Simulation summary

formula & symmetry & case & functional & remark & result & observed \\
\hline
GaSb (gallium antimonide) & - & thin film exposing the (110) face, with a thickness of about 9 Å & HSE06@PBE & - & EA 3.71 eV & - \\
tetragonal Nb3MoCN2 & I4mm, tetragonal & neutral V(Nb) defect (5-fold site), 35 atoms per supercell, pure elements as reference & r2SCAN & - & defect formation energy 2.44 eV & - \\
Nb2Cr2CN & P21/m & (010) surface, 7.6 Å film & PBEsol & doubtful & surface formation energy 3.37 J/m2 & - \\
Ga2NP & P3m1 & - & vdW-DF2 & - & density of states within about 0.2 eV of the Fermi energy 0.085 states/eV per atom & - \\
HfZrTiSe6 & - & sheet & HSE06 & - & IP 5.87 eV & - \\
orthorhombic hafnium niobium nitride (Hf2NbN3) & Cmcm, orthorhombic & (001)-oriented surface, 6.7 Å thick layer & PBEsol & - & density of states within about 0.2 eV of the Fermi energy 0.429 states/eV per atom & - \\
orthorhombic CaCl2 & Pnnm & S substituting for Cl, 6.25% S & HSE06@PBE & - & calculated max. energy gap near E_F 3.872 eV; calculated HOMO-LUMO energy gap ΔE_HL 2.385 eV; total magnetic moment per cell 1 Bohr magnetons; largest atomic spin magnetic moment 0.450 Bohr magnetons & undoped CaCl2 (Pnnm): band gap 10.5 eV (single crystal, XPS and quantum yield) \\
rhombohedral sodium indium selenide (NaInSe2) & R-3m, rhombohedral & (11-20)-oriented surface, 5.9 Å thick layer & LDA & - & calculated electronic band gap 0.75 eV & - \\
tetragonal ordered Si1.5Ge0.5C & I-4m2, tetragonal & Bi(Si) defect (next to 4 C), substituted fraction x = 1/15 & PBE & - & substitution energy E_sub 3.60 eV & - \\
hcp gold(0001) slab & P63/mmc, hexagonal & 17.1 Å thick layer & r2SCAN & - & electron work function 5.22 eV & Au (Fm-3m): work function 5.2 eV (polycrystal) \\
rhombohedral LaI3 (lanthanum iodide) & R-3, rhombohedral & - & HSE06@PBE & - & calculated electronic band gap 4.61 eV & LaI3 (Cmcm): band gap 3.3 eV \\
orthorhombic ordered Hf0.75Zr0.25N(100) slab & Imm2, orthorhombic & 4.8 Å thick layer & PBE & - & surface formation energy 2.44 J/m2 & - \\
ferroelectric LiNbO3 & R3c & (11-20) surface, 10.4 Å film & PBE & - & calculated electronic band gap 3.16 eV & bulk LiNbO3 (R3c): optical gap 3.9 eV (single crystal) \\
orthorhombic GeAsSe & Pnna, orthorhombic & nanosheet, 1 layer thick & HSE06@PBE & - & calculated electronic band gap 2.75 eV & - \\
SnSSe & Imma & (110) surface, 10.6 Å film & r2SCAN+D3(BJ) & - & EA 5.20 eV & - \\
Al2PbGeI2 & - & In(Ge) defect in a sheet, substituted fraction x = 1/4 & LDA & doubtful & electron work function 4.33 eV & - \\
M'-yttrium tantalate & - & - & r2SCAN & - & calculated electronic band gap 4.51 eV & optical gap 5.1 eV (at an unstated temperature, from absorption and luminescence, on a powder) \\
orthorhombic CrB (chromium monoboride) & Cmcm, orthorhombic & (001)-oriented surface, 14.5 Å thick layer & r2SCAN & doubtful: it includes the strain energy of another functional's geometry & surface formation energy 3.68 J/m2 & - \\
orthorhombic scandium indium nitride (Sc2InN3) & Immm, orthorhombic & (001)-oriented surface, 9.6 Å thick layer & PBEsol & - & IP 3.80 eV & - \\
8H-zinc sulfide & - & neutral V(S) defect (site 3 of 4), supercell of 48 atoms, under zinc-rich conditions & MACE-MPA-0 (machine-learned potential) & - & defect formation energy 2.08 eV & - \\
GaSe (gallium selenide) & - & neutral V(Ga) defect in a sheet, supercell of 36 atoms & PBEsol & - & total magnetic moment per cell 0.998 Bohr magnetons; largest atomic spin magnetic moment 0.017 Bohr magnetons & - \\
monoclinic indium gallium aluminum antimonide (InGa2AlSb4) & Cm, monoclinic & - & r2SCAN & - & bulk modulus B 52 GPa & - \\
monoclinic Sn3SSe5 & Cm, monoclinic & - & r2SCAN+D3(BJ) & - & cell parameter a 14.03 Å; unit-cell parameter b 3.799 Å; c-axis length 9.034 Å; density ρ 5.600 g/cm3; mean nearest-neighbor separation 2.664 Å; lattice angle β of the conventional cell 105.4 ° & - \\
trigonal strontium indium aluminum antimonide (SrInAl2Sb) & P3m1, trigonal & (11-20)-oriented surface, 6.8 Å thick layer & PET-OMAD-S (machine-learned potential) & - & surface formation energy 0.48 J/m2 & - \\
hexagonal close-packed zirconium(0001) slab & - & 7.8 Å thick layer & r2SCAN & - & calculated electronic band gap 0.00 eV & bulk Zr (P63/mmc): band gap 0 eV (a metal, no gap) \\
orthorhombic cadmium antimonide (CdSb2) & Pna21, orthorhombic & - & r2SCAN & - & cell volume per atom 36.0 A^3/atom & - \\
SnGeN2 & Ima2 & (010) surface, 3.8 Å film & PBEsol & - & EA 4.14 eV & - \\
monoclinic barium palladium arsenide (BaPd2As2) & P2/m, monoclinic & neutral Ba(i) defect, supercell of 30 atoms & PBE & - & density of states within about 0.4 eV of the Fermi energy 0.404 states/eV per atom & - \\
NiAs-type titanium monosulfide(10-10) slab & - & 11.3 Å thick layer & PBE & - & mean nearest-neighbor separation 2.421 Å; extent of the slab's atomic coordinates along the surface normal 10.47 Å; shortest interatomic distance d_min 2.342 Å & - \\
tetragonal intermetallic Zr2PdZn(110) slab & P4/mmm, tetragonal & 9.5 Å thick layer & PBEsol & - & calculated electronic band gap 0.00 eV & - \\
monoclinic ordered Sc0.8In0.2N(100) slab & C2/m, monoclinic & 13.8 Å thick layer & PBE & - & electron work function 3.08 eV & - \\
intermetallic VPt2 & - & thin film exposing the (001) face, thickness of about 13 Å, with substitution of the outermost Pt by Ni & rev-vdW-DF2 & doubtful & electron work function 5.01 eV & - \\